Compound & Space group & Case & Method & Remark & Computed bandgap [eV] & experiment \\
\hline
ReWS2Se2 & P3m1, #156 & under 6 GPa & rev-vdW-DF2 & - & 0.00 & - \\
Cd2Zn2S3Se & P3m1, #156 & uniaxial [0001] strain of +1.5%, laterally clamped & HSE06@PBE & - & 2.09 & - \\
Ga2AlN3 & P3m1 & - & HSE06@PBE & - & 3.65 & Ga2AlN3 (alloy, P63mc): band gap = 4.09 eV (film, photoluminescence peak) \\
Fe3Si & Fm-3m & - & vdW-DF2 & - & 0.00 & band gap = 0 eV (metallic, no gap) \\
ScAl4BN6 & P3m1, #156 & - & WC & - & 2.34 & - \\
Hf2Zr2C3N & R3m & - & SCAN & - & 0.00 & - \\
Sn2GeSiO8 & Cmm2, #35 & [001] axis strained uniaxially by -1.5% & PBE+D3(BJ) & - & 1.15 & - \\
Lu2MnGeTe5 & P3m1 & on the lattice of Sc2MnGeTe5 & rev-vdW-DF2 & - & 0.00 & - \\
ordered Zr0.5Ti0.5Se2 & P21/m, #11 & - & PBEsol & - & 0.18 & - \\
zinc-blende ZnS & F-43m & - & HSE06 & - & 3.47 & band gap = 3.8 eV (sphalerite, p-type) \\
monoclinic hafnium oxide & - & +2% (001) biaxial strain & HSE06@PBE & - & 5.73 & unstrained HfO2 (P21/c): band gap = 5.9 eV \\
Hg2Cd2S3Se & P3m1, #156 & -1% (11-20) biaxial strain & B3PW91 & - & 0.84 & - \\
marcasite-type iron diselenide & - & (010) plane strained biaxially by +2%, remaining dimensions unchanged & B3LYP & - & 1.91 & unstrained FeSe2 (Pnnm): band gap = 0.9 eV \\
SnPtS4 & - & atomically thin sheet & HSE06 & - & 2.17 & - \\
ZrSn2HfO8 & I-4, #82 & - & HSE06@PBE & - & 4.61 & - \\
ordered PbS0.5Se0.5 & R-3m, #166 & under 4.5 GPa & PBE0 & doubtful: the step to a band edge, which was taken from another method's bands, may not hold here & 0.98 & PbS0.5Se0.5 (alloy, Fm-3m) at ambient pressure: band gap = 0.33 eV (300 K) \\